Calculated properties

Formula & Space group & Case & Method & Remark & Result & experiment \\
\hline
NiAuIn & P6$_3$/mmc & - & DFT-PBE & - & cell volume per atom 17.3 Å³ per atom & - \\
Mn$_3$NiAs & P4/mmm & - & DFT-PBE & not the ground state & cell volume per atom 18.4 Å³ per atom & - \\
Ba$_3$NAs & Pm$\bar{3}$m & - & DFT-PBEsol & - & cell volume per atom 31.4 Å³ per atom & - \\
InGa$_3$Al$_2$N$_6$ & Cm & +3% biaxial strain in the (010) plane & DFT-PBEsol & - & cell length a 17.28 Å; b lattice parameter 3.152 Å; cell parameter along the c axis 5.362 Å; calculated density 5.254 g/cm^3; nearest-neighbor distance averaged over all atoms 1.955 Å; smallest first-neighbour distance of gallium 1.946 Å & - \\
tetragonal BiOBr & P4/nmm & - & r²SCAN+rVV10 & - & computed E$_g$^dir 2.722 eV & smallest direct gap = 3.0 eV (293 K, optical absorption) \\
D022-TiGa$_3$ & I4/mmm & - & DFT-PBEsol & - & density of electronic states g(E) within roughly 0.2 eV on either side of the Fermi level 0.354 states/eV per atom; average band velocity magnitude at E$_F$ 5.553 10⁵ m/s & - \\
HgZrO$_2$Se & P4/mmm & - & MACE-MPA-0 (machine-learned potential) & - & wavenumber of the lowest-lying optical phonon at the Brillouin zone centre (negative if imaginary) -184.4 cm-1 & - \\
ordered RuGe$_{0.5}$Si$_{0.5}$ & P4/mmm & - & DFT-PBEsol & - & product of resistivity and electron mean free path along the c direction 17.88 10⁻¹⁶ Ω m²; average band velocity magnitude at E$_F$ 8.484 10⁵ m/s & - \\
Sr$_2$PdO$_3$ & Immm & -1.5% biaxial strain in the (100) plane & DFT-PBE & - & cell length a 3.622 Å; b lattice parameter 3.972 Å; cell parameter along the c axis 12.69 Å; calculated density 5.994 g/cm^3; nearest-neighbor distance averaged over all atoms 2.156 Å; smallest first-neighbour distance of oxygen 1.986 Å & Sr2PdO3 (Immm): a = 3.539, b = 3.985, c = 12.847 Å (diffraction, on the paper's own axes); unstrained Sr2PdO3 (Immm): density = 6.06 g/cm³ (X-ray density, X-ray powder diffraction) \\
TiMoCo$_2$Si$_2$ & P2$_1$/m & - & DFT-PBE & - & formation energy from the elements -0.68 eV/atom & - \\
hcp Ti & - & - & revPBE & - & density of electronic states g(E) within roughly 0.2 eV on either side of the Fermi level 1.112 states/eV per atom; average band velocity magnitude at E$_F$ 2.681 10⁵ m/s & - \\
Pt$_3$In$_2$ & P6$_3$/mmc & -2.25% uniaxial strain along [0001], other dimensions held & DFT-PBEsol & - & computed bandgap 0.00 eV & unstrained Pt3In2 (P63/mmc): band gap = 0 eV (a metal, no gap) \\